DFT results

- α-Bi, uniaxial strain ε = -1.5% along [11-20]: DFT (r2SCAN) mean atomic volume 36.6 Å³ per atom; vs experiment: unstrained Bi (R-3m): volume 35.39 Å³/atom (diffraction)
- BiAt3 (R-3): rev-vdW-DF2 mean atomic volume 45.4 Å³ per atom
- SrMgGe4 (No. 191): vdW-DF-cx mean atomic volume 22.2 Å³ per atom
- CaC2 (No. 139): PBEsol+D3(BJ) mean atomic volume 14.9 Å³ per atom; vs experiment: CaC2 (P-1): volume 16.32 Å³/atom (diffraction)
- Li4Co7O16 (No. 4): DFT-PBEsol mean atomic volume 9.4 Å³ per atom
- Ti6ZnGa (No. 200), +1.5% isotropic strain within the (001) plane: DFT (r2SCAN) mean atomic volume 16.4 Å³ per atom
- CO2 (No. 15): rVV10 mean atomic volume 15.2 Å³ per atom; vs experiment: CO2 (Pa-3): volume 14.82 Å³/atom (150 K, diffraction)
- HfTi2SnS8 (No. 156), at 3 GPa: r2SCAN+D3(BJ) mean atomic volume 19.8 Å³ per atom
- RbVBr6 (No. 216), uniaxial strain ε = +3% along [001]: vdW-DF-cx mean atomic volume 31.7 Å³ per atom
- L10 PtMn, uniaxial strain ε = +2.25% along [100]: SevenNet-l3i5 (machine-learned potential) mean atomic volume 15.3 Å³ per atom; vs experiment: unstrained PtMn (P4/mmm): volume 14.66 Å³/atom (diffraction)
- TiS2 (No. 166), at 1 GPa: rev-vdW-DF2 mean atomic volume 19.9 Å³ per atom; vs experiment: TiS2 (C2/m) at ambient pressure: volume 39.12 Å³/atom (diffraction)
- Li6PO5I (No. 216): rSCAN mean atomic volume 11.3 Å³ per atom
- TaWMo2C4 (No. 156), +2% isotropic strain within the (0001) plane: MACE-MPA-0 (machine-learned potential) mean atomic volume 10.9 Å³ per atom
- HPC-Bi2O3: DFT-PBEsol mean atomic volume 14.9 Å³ per atom; vs experiment: Bi2O3 (P-421c): volume 16.91 Å³/atom (diffraction)
- CdSnSTe (No. 160): DFT (r2SCAN) mean atomic volume 26.2 Å³ per atom
- Ta7V (No. 47): DFT-PBEsol mean atomic volume 17.1 Å³ per atom
- NbSnS2Se2 (No. 160), at 3 GPa: r2SCAN+rVV10 mean atomic volume 21.0 Å³ per atom
- ScGaAl2N4 (No. 6), ordered Pm structure with 46% unlike-atom pairs: SevenNet-l3i5 (machine-learned potential) mean atomic volume 11.9 Å³ per atom
- Hg3Zn5S7Se (No. 156): Stillinger-Weber (force field) mean atomic volume 22.1 Å³ per atom
- Be2Mg3Se2Te3 (No. 160): PET-OMat-S (machine-learned potential) mean atomic volume 26.8 Å³ per atom
- CsNa5As2 (No. 71): DFT (LDA) mean atomic volume 30.5 Å³ per atom
- Si (Ia-3): DFT-PBEsol mean atomic volume 18.1 Å³ per atom; vs experiment: volume 18.26 Å³/atom (diffraction)
- InGa2Al3P6 (No. 156): DFT-PBEsol mean atomic volume 21.1 Å³ per atom
- Ga6Al2Se5S3 (No. 156): DFT (LDA) mean atomic volume 22.5 Å³ per atom
- SrAcFeO4 (No. 107), magnetic configuration: parallel: rev-vdW-DF2 mean atomic volume 13.7 Å³ per atom
- La2Sn2O7 pyrochlore, uniaxial strain ε = -3% along [110]: PET-OMAD-S (machine-learned potential) mean atomic volume 13.9 Å³ per atom
- In7N2PAs4 (No. 44), at 4.5 GPa: optPBE-vdW mean atomic volume 23.4 Å³ per atom
- Co2In (No. 194): DFT-PBEsol mean atomic volume 13.4 Å³ per atom
- TiTaNbMo6 (No. 149), +0.75% isotropic strain within the (0001) plane: DFT-PBEsol mean atomic volume 15.9 Å³ per atom
- Ba3HfTi2O9 (No. 38), -2.25% isotropic strain within the (010) plane: PET-OMat-S (machine-learned potential) mean atomic volume 13.6 Å³ per atom
- CSe2 (Cmce), at 1.5 GPa: rVV10 mean atomic volume 24.8 Å³ per atom
- C2Si3 (No. 74): PET-MAD-S 1.6 (machine-learned potential) mean atomic volume 12.0 Å³ per atom